Simulation summary

Crystal & Symmetry & Case & Theory & Result & experiment \\
\hline
ordered Hf$_{0.5}$Zr$_{0.5}$Mo$_{2}$O$_{8}$ & C2 & - & r2SCAN & onset of strong absorption (10 per μm) 3.698 eV; refractive index at 589 nm 2.418; extinction coefficient at 589 nm 0.000; refractive index at 193 nm 2.069 & - \\
infinite-layer CaFeO$_{2}$ & P4/mmm & - & rMS-RPBEl & volume 12.6 Å³ per atom & volume = 12.69 Å³/atom (diffraction) \\
Ta$_{5}$WRu$_{4}$ & P4/mmm & - & LDA & density of states within about 0.2 eV of the Fermi level 1.038 states/eV per atom & - \\
ordered SrPb$_{2}$O$_{2}$Br$_{0.5}$Cl$_{1.5}$ & P1 & - & r²SCANh & calculated smallest direct gap 3.479 eV & - \\
Cu$_{3}$Al$_{3}$SiSe$_{8}$ & P$\bar{4}$ & - & PBEsol & formation energy -0.56 eV per atom & - \\
K$_{2}$AlF$_{6}$ & P$\bar{3}$m1 & at 5 GPa & WC & density of states within about 0.2 eV of the Fermi level 1.355 states/eV per atom & - \\
HMnOBr & Pmc21 & on the lattice of HMnOCl & PBEsol & net magnetic moment 0.00 μB per atom & - \\
CoPd5 & R32 & -2% biaxial strain in the (0001) plane & PBEsol & net magnetic moment 0.65 μB per atom & - \\